Task: estimate the r2SCAN meta-GGA result for MgAsSe2Br in No. 12.
Answer: V/N 25.4 Å³/atom

Q: What does r2SCAN meta-GGA give for Ta2Pd in P4/nmm?
A: The V/N is 16.9 Å³/atom.

Q: What does r2SCAN meta-GGA give for Zn4CdS3Te2 in No. 44?
A: The V/N is 24.1 Å³/atom.

Q: What does DFT (PBEsol) give for Sn3S in No. 167?
A: The V/N is 25.3 Å³/atom.

Task: estimate the DFT (PBEsol) result for PbSnO3 in R-3.
Answer: V/N 16.7 Å³/atom
When PbSnO3 (Fd-3m) is measured, the volume is 15.39 Å³/atom (diffraction).

Q: What does PET-MAD-S 1.6 (machine-learned potential) give for Bi3In6Te2Se in No. 12?
A: The V/N is 29.5 Å³/atom.

Task: estimate the SevenNet-0 (machine-learned potential) result for Sn2Au2CuAg3 in No. 38.
Answer: V/N 18.8 Å³/atom

Q: What does DFT (PBEsol) give for LiHIBr in Cm?
A: The V/N is 25.5 Å³/atom.